Computed values

When C₆H₁₄O₅ in C2, monoclinic (at 6 GPa) is calculated with r2SCAN+D3(BJ), the lattice constant b is 6.964 Å, the lattice constant c is 4.621 Å, the density is 1.764 g/cm³, the mean distance to the nearest neighbour is 1.049 Å, the shortest distance from H to its first shell of neighbours is 0.993 Å and the longest distance from H to its first shell of neighbours is 1.099 Å. Experimentally, C6H14O5 (C2) has a = 10.675, b = 7.35, c = 5.197 Å (on the paper's own axes).
We ran HSE06+D3 on C₂H₆Zn in P2₁/c, monoclinic (at 2 GPa) (remark: doubtful: two programs disagree under rVV10) and found that its lattice constant b is 6.599 Å. Experiment gives C2H6Zn (P21/c) b = 7.497 Å (single crystal, 150 K, single-crystal X-ray diffraction, on the paper's own axes).
When CuO2F in C2221 is calculated with DFT (PBEsol), the lattice constant b is 6.320 Å, the lattice constant c is 4.595 Å, the density is 4.574 g/cm³ and the mean distance to the nearest neighbour is 1.596 Å.
When Sr₂Bi₂S₇ in Imma, orthorhombic is calculated with r2SCAN meta-GGA, the lattice constant b is 10.89 Å, the lattice constant c is 10.35 Å, the density is 4.628 g/cm³ and the mean distance to the nearest neighbour is 2.672 Å.
When Al₄N₂AsSb in Pmm2, orthorhombic (-1% biaxial strain in the (100) plane) is calculated with r2SCAN meta-GGA, the lattice constant b is 7.242 Å and the lattice constant c is 5.339 Å.
We ran r2SCAN+D3(BJ) on C14H20MnN2O10 in P-1 (remark: doubtful: two programs disagree under rVV10) and found that its lattice constant b is 8.612 Å. In the lab, C14H20MnN2O10 (P-1) shows a = 5.419, b = 9.05, c = 10.044 Å (single crystal, 295 K, single-crystal diffraction, on the paper's own axes).
We ran r2SCAN+D3(BJ) on AuCl₃ in P2₁/c, monoclinic (+2.25% biaxial strain in the (001) plane) (remark: doubtful: two programs disagree under rev-vdW-DF2) and found that its lattice constant b is 11.18 Å. Experiment gives AuCl3 (P21/c) a = 6.57, b = 11.04, c = 6.44 Å (X-ray cell quoted from Acta Cryst. 11, on the paper's own axes).
We ran DFT (PBEsol) on InWN₃ in Pmc2₁, orthorhombic (+2% biaxial strain in the (001) plane) and found that its lattice constant b is 6.197 Å, its lattice constant c is 5.563 Å, its density is 9.013 g/cm³, its mean distance to the nearest neighbour is 1.942 Å, its shortest distance from N to its first shell of neighbours is 1.820 Å and its longest distance from N to its first shell of neighbours is 1.978 Å.
When BaAu₂SiS₃Se in P1, triclinic is calculated with r2SCAN meta-GGA (remark: doubtful: two programs disagree under PBEsol), the lattice constant b is 6.436 Å.
We ran r2SCAN+rVV10 on C₆H₁₈F₂N₂Pd in C2/m, monoclinic (remark: doubtful) and found that its lattice constant b is 7.318 Å and its mean distance from the F site to its 3 nearest neighbours is 1.985 Å.
We ran r2SCAN+D3(BJ) on C₃₀H₃₆Br₂N₂O₄ in P1̄, triclinic and found that its lattice constant b is 8.250 Å, its lattice constant c is 18.11 Å, its density is 1.579 g/cm³, its mean distance to the nearest neighbour is 1.168 Å, its shortest distance from Br to its first shell of neighbours is 1.886 Å and its longest distance from Br to its first shell of neighbours is 1.886 Å. Experimentally, C30H36Br2N2O4 (P-1) has a = 4.681, b = 8.334, c = 18.206 Å (153 K, X-ray diffraction, on the paper's own axes).
When TeS in P1, triclinic is calculated with DFT (PBEsol) (remark: doubtful), the lattice constant b is 4.161 Å and the shortest distance from S to its first shell of neighbours is 2.096 Å.